First-principles data

[DFT-PBE] hexagonal lanthanum oxide (P-3m1, No. 164) (remark: without LO-TO splitting): highest-frequency Γ mode without LO–TO splitting = 427 cm-1; vs experiment: highest zone-centre phonon 408 cm⁻¹ (single crystal, Raman spectroscopy)
[r2SCAN+rVV10] ZrGeO4 (I-4m2): θ_D^el = 493.6 K
[DFT (LDA)] ZrS2 (zirconium disulfide), two-dimensional (2D) nanosheet, uniaxial Δa/a_0 = +4% at fixed transverse dimensions, with a the shortest lattice vector: ΔE vs. the undeformed cell = 13.19 meV/atom, uniaxial membrane stress (negative in compression) = 2.924 N/m
[DFT-PBE] TaNbN2 (Imm2, No. 44), [001] axis strained uniaxially by +2%: cell parameter a = 2.937 Å, b-axis length = 5.761 Å, cell length c = 5.216 Å, crystal density = 11.36 g cm⁻³, average nearest-neighbor distance = 2.233 Å, min. Nb–1NN distance = 2.236 Å
[DFT-r2SCAN] ZrHfO4 (Pnc2, No. 30): formation energy from the elements = -3.7 eV per atom
[rSCAN] NbWS4, sheet: workfunction = 6.1 eV
[DFT-PBE] Ti2CN (Pmm2, No. 25): volume per atom = 10 Å3/atom
[DFT-r2SCAN] MgHgSe2 (P3m1), -2.25% uniaxial strain along [1-100]: frequency of the lowest Γ-point optical mode (negative values denote imaginary frequencies) = 32.61 cm-1